First-principles data

Formula  Space group  Case  Functional  Remark  Result  measured
hexagonal SrAuSi (strontium gold silicide)  P-6m2  -  DFT (PBE)  -  atomic volume 24.9 Å³/atom  -
monoclinic Cs<sub>2</sub>AgAuCl<sub>6</sub> (cesium silver gold chloride)  C2/c  -  r2SCAN+rVV10  -  mass per unit volume 4.46 g cm⁻³; cohesive energy 2.93 eV/atom  -
LiMo2S4F  P3m1  -  r2SCAN+rVV10  -  shear modulus 35 GPa; Young's modulus E 86 GPa  -
AcMnSiF  P4/nmm  -  r2SCAN meta-GGA  -  largest local moment 3.73 μB; magnetization 0.00 T; abs((N_↑ − N_↓)/(N_↑ + N_↓)) at E<sub>F</sub> 0.0 %  -
tetragonal YIr<sub>2</sub>Si<sub>2</sub> (yttrium iridium silicide)  P4/nmm  compare: structure  PBEsol against the same structure  -  PBEsol total energy minus that of the lower structure in the attempt's report 29 meV atom⁻¹  -
monoclinic La<sub>2</sub>MnMoO<sub>6</sub> (lanthanum manganese molybdenum oxide)  P2<sub>1</sub>/c  -  r2SCAN meta-GGA  -  atomic volume 13.1 Å³/atom  -
cubic intermetallic Th<sub>6</sub>InAl  Fm-3m  -  r2SCAN meta-GGA  -  shear modulus 38.9 GPa; Young's modulus E 97 GPa  -
Cs2HgSn2  P-42m  -  r2SCAN meta-GGA  -  mass per unit volume 3.87 g cm⁻³; ΔE vs. competing phases 210 meV atom⁻¹; cohesive energy 1.82 eV/atom; density of states at the Fermi level 0.24 per eV per atom  -
monoclinic Ba<sub>3</sub>SrFe<sub>4</sub>O<sub>10</sub> (barium strontium iron oxide)  C2  -  r2SCAN meta-GGA  -  atomic volume 15.7 Å³/atom  -
trigonal caesium hexafluorozirconate (Cs<sub>2</sub>ZrF<sub>6</sub>)  P-3m1  -  DFT (PBEsol)  -  magnetic moment 0.00 μB/atom  -
alpha-lead(IV) oxide  -  -  HSE06 hybrid DFT  -  theoretical smallest valence-to-conduction band separation at the same k-point 0.28 eV  -
orthorhombic ScH<sub>2</sub>(BH<sub>4</sub>)  Pban  -  r2SCAN+D4  -  mass per unit volume 1.81 g cm⁻³; ΔE vs. competing phases 36 meV atom⁻¹; density of states at the Fermi level 0.03 per eV per atom  -
tetragonal (NH<sub>4</sub>)<sub>2</sub>S<sub>4</sub>  I-42d  -  DD-RSH-CAM  -  theoretical bandgap 4.76 eV  -
monoclinic niobium(IV) bromide (NbBr<sub>4</sub>)  C2/m  -  HSE06+D3  -  theoretical smallest valence-to-conduction band separation at the same k-point 1.79 eV; mass per unit volume 4.96 g cm⁻³; ΔE vs. competing phases -17 meV atom⁻¹  NbBr4 (phase not stated): density 4.72 g/cm³
LiCaBO3  P-1  -  AFQMC on cohesion (with the RPA's size correction)  -  atomisation energy per atom calculated with AFQMC 5.84 eV/atom; correlation fraction of the cohesive energy (E<sub>coh</sub>^corr/E<sub>coh</sub>) 28 %  -
B2 VRu  -  -  DFT (PBE)  -  largest local moment 0.59 μB; magnetization 0.26 T; abs((N_↑ − N_↓)/(N_↑ + N_↓)) at E<sub>F</sub> 50 %; E(lowest non-FM order) − E(FM) 6 meV per magnetic atom  -
monoclinic K<sub>2</sub>MgHfSe<sub>4</sub> (potassium magnesium hafnium selenide)  P2/m  -  r2SCAN+rVV10  -  magnetic moment 0.00 μB/atom  -
rhombohedral Pb<sub>2</sub>BeO<sub>3</sub> (lead beryllium oxide)  R32  -  r2SCAN+rVV10  -  mass per unit volume 6.83 g cm⁻³; ΔE vs. competing phases 129 meV atom⁻¹; cohesive energy 4.83 eV/atom  -
tetragonal lithium calcium germanate (Li<sub>2</sub>CaGeO<sub>4</sub>)  I-42m  -  HSE06 hybrid DFT  -  atomic volume 10.9 Å³/atom  volume 10.89 Å³/atom (diffraction)
tetragonal Tl<sub>4</sub>SnTe<sub>3</sub> (thallium tin telluride)  I4/mcm  -  DFT (PBE)  -  atomic volume 33.4 Å³/atom  volume 31.84 Å³/atom (diffraction)
tetragonal manganese monosulfide (MnS)  P4/nmm  -  r2SCAN+rVV10  -  theoretical bandgap 1.41 eV  -
monoclinic AlReO<sub>4</sub> (aluminum rhenium oxide)  C2/m  -  r2SCAN meta-GGA  -  ε<sub>p</sub> of occupied O states -5.36 eV  -
K8Sb3  P-3m1  -  r2SCAN meta-GGA  -  mass per unit volume 2.49 g cm⁻³; ΔE vs. competing phases 49 meV atom⁻¹; cohesive energy 1.83 eV/atom; density of states at the Fermi level 1.25 per eV per atom  -
tetragonal MnClF<sub>2</sub>  P4/mmm  -  r2SCAN meta-GGA  -  largest local moment 3.37 μB; magnetization 0.68 T; abs((N_↑ − N_↓)/(N_↑ + N_↓)) at E<sub>F</sub> 100 %; E(lowest non-FM order) − E(FM) 29 meV per magnetic atom  -
monoclinic Nb<sub>4</sub>C<sub>2</sub>N  P2/c  -  r2SCAN meta-GGA  -  atomic volume 12.4 Å³/atom  -
tetragonal LiVMoF<sub>6</sub> (lithium vanadium molybdenum fluoride)  P4<sub>2</sub>nm  -  r2SCAN+rVV10  -  theoretical bandgap 2.04 eV  -
Ta3NiN  Cmcm  -  r2SCAN meta-GGA  -  magnetic moment 0.00 μB/atom  -
NiO2  Cmce  -  r2SCAN+rVV10  -  atomic volume 9.8 Å³/atom  -
triclinic PdSeCl  P-1  -  r2SCAN+rVV10  -  atomic volume 22.0 Å³/atom  -
rhombohedral CaNiCo<sub>3</sub>O<sub>8</sub> (calcium nickel cobalt oxide)  R-3m  -  r2SCAN+U  the magnetic order is undecided  magnetic moment 0.08 μB/atom  -
hexagonal Cs<sub>3</sub>ThO<sub>3</sub>I  P6<sub>3</sub>/m  -  r2SCAN meta-GGA  -  E<sub>f</sub> -2.35 eV/atom  -
Rb2AuI  P-6m2  -  DFT (PBE)  -  mass per unit volume 3.36 g cm⁻³; ΔE vs. competing phases 57 meV atom⁻¹; cohesive energy 2.31 eV/atom  -